Simulation summary

r²SCAN run on BGe2Ir3Mn3 (P-6) finished: maximum atomic magnetic moment μ_max = 3.79 Bohr magnetons, net magnetization = 0.00 T, magnitude of the spin polarisation of the Fermi-level density of states = 0.0 %, ferromagnetic stabilization energy relative to the lowest competing magnetic order = -39 meV per magnetic atom
r2SCAN+U run on Cs2Fe2V2O9 (P-3m1) finished: maximum atomic magnetic moment μ_max = 3.69 Bohr magnetons, net magnetization = 0.00 T, ferromagnetic stabilization energy relative to the lowest competing magnetic order = -134 meV per magnetic atom
r²SCAN run on BCr5S8 (F-43m) finished: maximum atomic magnetic moment μ_max = 3.23 Bohr magnetons, net magnetization = 0.00 T, ferromagnetic stabilization energy relative to the lowest competing magnetic order = -6 meV per magnetic atom
r2SCAN+rVV10 run on Br6Li2Tc (R-3) finished: maximum atomic magnetic moment μ_max = 2.21 Bohr magnetons, net magnetization = 0.00 T, ferromagnetic stabilization energy relative to the lowest competing magnetic order = -8 meV per magnetic atom
r²SCAN run on MnSb2O6 (P42/mnm) finished: maximum atomic magnetic moment μ_max = 4.08 Bohr magnetons, net magnetization = 0.00 T, magnitude of the spin polarisation of the Fermi-level density of states = 0.0 %, ferromagnetic stabilization energy relative to the lowest competing magnetic order = -7 meV per magnetic atom [observed: MnSb2O6 (P321): ordered moment = 4.6 μB (for Mn, at 2.6 K, by neutron diffraction, on a powder); MnSb2O6 (trigonal chiral layered, P321): saturation moment per atom = 0.5444 μB (powder, in a saturating field, 2.4 K, pulsed-field magnetisation)]
r²SCAN run on Na3Fe4O8 (P1) finished: maximum atomic magnetic moment μ_max = 3.45 Bohr magnetons, net magnetization = 0.05 T, ferromagnetic stabilization energy relative to the lowest competing magnetic order = -392 meV per magnetic atom
r²SCAN run on C14 Fe2Sc (P6_3/mmc) finished: maximum atomic magnetic moment μ_max = 2.49 Bohr magnetons, net magnetization = 0.91 T, magnitude of the spin polarisation of the Fermi-level density of states = 50 %, ferromagnetic stabilization energy relative to the lowest competing magnetic order = 68 meV per magnetic atom [observed: net moment = 0.967 μB/atom (at 4.2 K, by magnetometry)]
PBE+U run on Ba2Co2O5 (C2/c) finished: maximum atomic magnetic moment μ_max = 2.67 Bohr magnetons, net magnetization = 0.00 T, ferromagnetic stabilization energy relative to the lowest competing magnetic order = -264 meV per magnetic atom